According to GFN1-xTB (tight binding), GeSi4 (R-3m) (-1.5% uniaxial strain along [1-100]) has a volume of 22.2 Å³ per atom. According to PBE, ordered In0.5Ga0.5P (R-3m) has a volume of 19.2 Å³ per atom. At the PET-OMat-S (machine-learned potential) level, Al4CuNiW2 (P4/mmm) (-0.8% (001) biaxial strain) shows a volume of 14.1 Å³ per atom. According to PET-OMAD-S (machine-learned potential), ordered CdSe0.5Te0.5 (C222) (ordered C222 structure) has a volume of 31.1 Å³ per atom. According to r2SCAN+SOC, Hf2PbBaO6 (P4/mmm) (-1.6% (001) biaxial strain) has a volume of 14.0 Å³ per atom. According to PBE, Ga2Co3Fe3C (P4mm) (at a pressure of 6 GPa) has a volume of 10.8 Å³ per atom. According to LAK, ordered In0.75Ga0.25P0.5As0.5 (Pmm2) has a volume of 26.7 Å³ per atom. According to SevenNet-0 (machine-learned potential), BVO4 (Cmmm) has a volume of 8.5 Å³ per atom. At the r2SCAN level, Al3Y2B3N8 (Pm) shows a volume of 10.3 Å³ per atom. According to PBEsol, titanium orthosilicate (P63) has a volume of 20.6 Å³ per atom. Experiment gives unstrained ZrSe3 (P21/m) a volume of 23.74 Å³/atom (diffraction). According to r2SCAN+D3(BJ), zirconium triselenide (P21/m) (+0.75% strain applied along the [100] axis) has a volume of 24.1 Å³ per atom. At the vdW-DF-cx level, ordered Cs0.5Li0.5CuCl3 (I-4m2) (at a pressure of 1.5 GPa) (remark: doubtful) shows a volume of 21.8 Å³ per atom. According to LDA, BiAgBr4 (P2/m) (at a pressure of 1 GPa) has a volume of 28.5 Å³ per atom. According to PBEsol+U, Sr2TiGeO6 (Fm-3m) has a volume of 11.4 Å³ per atom. When MnBaSb2 (I4/mmm) is measured, the volume is 31.22 Å³/atom (diffraction). According to PBEsol, MnBaSb2 (I4/mmm) has a volume of 29.0 Å³ per atom. According to PW91, GeSi2O6 (C2) (-1.6% strain applied along the [001] axis) has a volume of 12.9 Å³ per atom. According to optB88-vdW, ordered Hg0.5Zn0.5Se0.5Te0.25S0.25 (P3m1) has a volume of 27.8 Å³ per atom. When unstrained SnPtTi (F-43m) is measured, the volume is 19.48 Å³/atom (diffraction). At the CHGNet 0.3.0 (machine-learned potential) level, half-Heusler SnPtTi (+1.5% (001) biaxial strain) shows a volume of 20.1 Å³ per atom. At the PBE level, NiWMo2 (Cmm2) shows a volume of 14.7 Å³ per atom. When unstrained Cs2SnI6 (Fm-3m) is measured, the volume is 43.67 Å³/atom (293 K, diffraction). At the WC level, dicesium tin hexaiodide (Fm-3m) (-3% (001) biaxial strain) shows a volume of 39.8 Å³ per atom. At the SevenNet-0 (machine-learned potential) level, Au2SrS4 (I41/a) shows a volume of 23.6 Å³ per atom. According to PBE, Al2GaAs3 (Cmcm) (at a pressure of 4 GPa) has a volume of 21.6 Å³ per atom. As measured, unstrained SiC (P63mc) has a volume of 10.34 Å³/atom (diffraction). According to Tersoff (force field), 2H-carborundum (P63mc) (-0.5% (0001) biaxial strain) has a volume of 10.0 Å³ per atom. At the PBE level, NiCu2Se3 (P-6m2) (at a pressure of 1.5 GPa) shows a volume of 19.6 Å³ per atom.